First-principles data

Task: estimate the r²SCAN+rVV10 result for Ag3SbO3 (space group #161).
Answer: E_f -0.65 eV per atom

Q: What does r2SCAN meta-GGA give for a (0 1 1) slab of TcOsSb4 (space group #10)?
A: The E_surf is 0.99 J/m2.

Q: What does PET-MAD, harmonic, on a structure that the potential relaxed and DFT didn't give for Ba2SnO3 (space group #147)?
A: The lowest Γ-point optical phonon frequency from a machine-learned potential (negative if imaginary) is -17 cm-1, the highest zone-centre mode wavenumber from an ML force field neglecting LO/TO splitting is 613 cm-1, the MLIP-predicted frequency of the softest cell-doubling mode (negative for an unstable mode) is -50 cm-1, the frequency of the most unstable phonon mode with a machine-learned interatomic potential (negative, or 0 if all modes are stable) is -50 cm-1 and the maximum phonon frequency (machine-learning potential) is 618 cm-1.

Task: estimate the r2SCAN meta-GGA result for K3Ni3GeTa3O17 (space group #156).
Answer: E_f -2.09 eV per atom

Task: estimate the r2SCAN meta-GGA result for BaMgO2 (space group #62).
Answer: average volume per atom 14.9 Å³ per atom

Task: estimate the G0W0 from HSE06 with spin-orbit coupling result for HfMoC2 (space group #160) (start: HSE06).
Answer: classification margin from one-shot GW 0.32 eV

Q: What does r2SCAN meta-GGA give for Cu4Hf3O8 (space group R-3m) (no spin)?
A: The density ρ is 7.30 g/cm^3 and the cohesive energy per atom is 6.12 eV per atom.

Task: estimate the HSE06 hybrid DFT result for MnBAs2O8 (space group #5) (remark: the magnetic order is undecided).
Answer: site magnetic moment (max.) 3.20 Bohr magnetons, volume magnetization μ_0M 0.00 T and energetic preference for ferromagnetism over the lowest-lying alternative ordering -1 meV per magnetic atom

Q: What does r²SCAN+rVV10 give for CrTeI (space group #92)?
A: The density ρ is 5.79 g/cm^3, the E_compound − E_competing phases is 49 meV per atom and the cohesive energy per atom is 3.06 eV per atom.

Task: estimate the r²SCAN+rVV10 result for a (1 5 0) slab of InGaGe2Te (space group #20).
Answer: VBM depth below vacuum 4.80 eV

Q: What does r²SCAN+U give for RbAgFeF6 (space group #113)?
A: The calculated band gap is 0.70 eV.

Task: estimate the r²SCAN+U result for CoFe2In3GaO10 (space group R3m).
Answer: density ρ 6.18 g/cm^3 and E_compound − E_competing phases 18 meV per atom

Task: estimate the r2SCAN meta-GGA result for Fe4Ni2Pt (space group #123).
Answer: site magnetic moment (max.) 3.06 Bohr magnetons, volume magnetization μ_0M 0.00 T, abs((N_↑ − N_↓)/(N_↑ + N_↓)) at E_F 0.00 % and energetic preference for ferromagnetism over the lowest-lying alternative ordering -15 meV per magnetic atom

Q: What does r²SCAN+rVV10 give for LaGaTe3 (space group P-1)?
A: The density ρ is 6.21 g/cm^3, the E_compound − E_competing phases is 50 meV per atom, the cohesive energy per atom is 4.06 eV per atom and the electronic density of states at the Fermi level N(E_F) is 0.07 per eV per atom.
Experiment gives LaGaTe3 (hexagonal) a density of 6.41 g/cm³ (X-ray density).

Task: estimate the the learned potential PET-MAD, at its own relaxed structure and not DFT's result for Hf3N4 (space group Pnma).
Answer: volume V after geometry optimisation with a machine-learned force field 12.98 Å³ per atom, formation energy from a machine learning potential at its own optimized geometries -1.670 eV per atom and MLIP energy above competing phases (MLIP-relaxed structures) 228 meV per atom
When Hf3N4 (I-43d) is measured, the volume is 10.75 Å³/atom (diffraction).

Q: What does HSE06+D3 give for V3As2Se3 (space group P1)?
A: The site magnetic moment (max.) is 2.34 Bohr magnetons, the volume magnetization μ_0M is 0.00 T and the energetic preference for ferromagnetism over the lowest-lying alternative ordering is -99 meV per magnetic atom.

Task: estimate the r²SCAN+U result for Mg7Mn5V4O16 (space group #160).
Answer: modulus of rigidity (G) 97 GPa and Young's modulus 244 GPa

Task: estimate the DFT (PBEsol) result for Ti4CrFeC4H2 (space group #99).
Answer: magnetic moment per atom 0.05 μB per atom

Q: What does HSE06 hybrid DFT give for Fe2VAl (space group #225) (temperature: 300, grain: 50)?
A: The lattice thermal conductivity along the most conductive direction at 300 K from the Boltzmann transport equation with HSE06 is 104.89 W/mK, the average isotopically pure lattice thermal conductivity at 300 K (BTE, HSE06) is 117.79 W/mK, the four-phonon scattering fraction for heat-carrying phonons at 300 K (BTE, HSE06) is 7.0 %, the thermal-conductivity-weighted median phonon mean free path at 300 K from HSE06 BTE calculations is 77.3 nm, the lattice thermal conductivity κ_a at 300 K (Boltzmann transport, HSE06 hybrid functional) is 104.89 W/mK and the κ_lat along the b axis at 300 K from the phonon Boltzmann equation in HSE06 is 104.89 W/mK.
Experiment gives Fe2VAl (Fm-3m) a thermal conductivity of 26 W/(m K) (polycrystal, 300 K, less the electrons' part, laser flash and 3-omega).

Task: estimate the r²SCAN+U result for RuV2O5 (space group #5).
Answer: density ρ 5.68 g/cm^3, E_compound − E_competing phases 43 meV per atom and electronic density of states at the Fermi level N(E_F) 0.08 per eV per atom

Q: What does r²SCAN+rVV10 give for LiCo(SCN)4 (space group #10)?
A: The calculated minimum vertical gap between the valence and conduction bands is 0.72 eV.

Task: estimate the r2SCAN meta-GGA result for Zr2Au3 (space group #63) (spin-unpolarized).
Answer: average volume per atom 19.3 Å³ per atom

Task: estimate the r2SCAN meta-GGA result for MgMn2C (space group P63/mmc).
Answer: incompressibility 104 GPa

Task: estimate the r2SCAN meta-GGA result for LuGaHfO5 (space group #62).
Answer: density ρ 8.68 g/cm^3 and cohesive energy per atom 6.70 eV per atom